Compound; Symmetry; Case; Method; Remark; Resistivity ρ at 300 K [μΩ·cm]; expt.
intermetallic NiCuGa; P3m1, no. 156; lattice fixed to that of NiCuAl; PBEsol; -; 8.7; -
RuW2MoC4 (ruthenium tungsten molybdenum carbide); Pmm2, no. 25; -; PBEsol; -; 23.8; -
cubic Laves phase CaNi2; -; -; PBEsol; -; 23.4; -
B1 NbC; -; +1.6% (111) biaxial strain; PBEsol; -; 20.4; unstrained NbC (Fm-3m): resistivity 19 μΩ cm
intermetallic TiAlCu2; P4mm, no. 99; -; PBEsol; -; 23.2; -
Ba; Im-3m; -1.2% uniaxial strain along [111]; r2SCAN; -; 24.6; unstrained Ba (bcc, Im-3m): resistivity 36 μΩ cm (273 K)
B2 WMo; -; -; r2SCAN; -; 6.2; -
intermetallic AuIn2; Fm-3m, no. 225; uniaxially strained by +2% along [110]; PBEsol; -; 7.9; unstrained AuIn2 (Fm-3m): resistivity 8 μΩ cm (295 K, quoted from Jan et al.)
B32 LiAl; -; (001) plane strained biaxially by +2%, remaining dimensions unchanged; r2SCAN; -; 38.7; unstrained LiAl (Fd-3m): resistivity 21 μΩ cm (295 K)
B2 RhAl; -; at a pressure of 4.5 GPa; PBEsol; -; 4.0; -
NbWCN; P3m1, no. 156; -; PBEsol; -; 22.9; -
B2 YZn; -; -; PBEsol; doubtful; 64.9; resistivity 30 μΩ cm (β' (ordered beta-brass type), single crystal, 298 K, approximate value)
ZrTaN2 (zirconium tantalum nitride); P-6m2, no. 187; -; PBEsol; -; 20.9; -
shandite-type Ni3Sn2S2; -; uniaxially strained by -2.4% along [0001]; PBEsol; -; 39.9; unstrained Ni3Sn2S2 (R-3m): resistivity 40 μΩ cm (polycrystal, 98% dense, 300 K, Linseis LSR3-800)
TiTaC2 (titanium tantalum carbide); P4/mmm, no. 123; -; r2SCAN; -; 15.4; -
Pt; Fm-3m, no. 225; -; r2SCAN; -; 10.4; resistivity 10.5 μΩ cm (bulk value)
intermetallic AlCu; R-3m, no. 166; -; r2SCAN; -; 5.5; AlCu (C2/m): resistivity 8.7 μΩ cm (295 K)
face-centered cubic Ti; -; at a pressure of 8 GPa; r2SCAN; -; 34.1; Ti (P63/mmc) at ambient pressure: resistivity 42 μΩ cm (bulk)
B1 ZrC; -; -; PBEsol; -; 16.1; resistivity 70 μΩ cm (cubic)
intermetallic Sc2In; P6_3/mmc, no. 194; -; r2SCAN; -; 64.5; -
kotulskite (PdTe); P6_3/mmc, no. 194; -; r2SCAN; -; 27.5; resistivity 61.7 μΩ cm (NiAs-type hexagonal, single crystal, 300 K, four-probe resistivity)
δ-HfN; -; at a pressure of 10 GPa; r2SCAN; -; 13.2; HfN (fcc, Fm-3m) at ambient pressure: resistivity 33 μΩ cm
intermetallic AlWMoNi; F-43m, no. 216; -; PBEsol; -; 27.7; -
bcc Na; -; -; r2SCAN; -; 3.0; resistivity 4.6 μΩ cm (bcc, 293 K)
intermetallic Li3Cu; Pm-3m, no. 221; -; PBEsol; -; 13.9; -
MAX-phase Ti2CGe; -; at a pressure of 9 GPa; PBEsol; -; 12.8; Ti2CGe (211 MAX phase, P63/mmc) at ambient pressure: resistivity 30 μΩ cm (300 K)
intermetallic TiAl3; Cmmm, no. 65; -; PBEsol; -; 12.2; TiAl3 (phase not stated): resistivity 16.5 μΩ cm (fused sample)
NiAs-type PtSb; -; -; PBEsol; -; 17.0; -
fluorite-type NbH2; -; uniaxially strained by -2.4% along [001]; r2SCAN; -; 13.4; -
HfNbC2 (hafnium niobium carbide); P4/mmm, no. 123; -; PBEsol; -; 18.6; -
Ta3Sb; Pm-3n; -; PBEsol; -; 55.7; -
rock-salt HfC; Fm-3m, no. 225; -; PBEsol; -; 13.4; resistivity 37 μΩ cm (295 K, handbook value)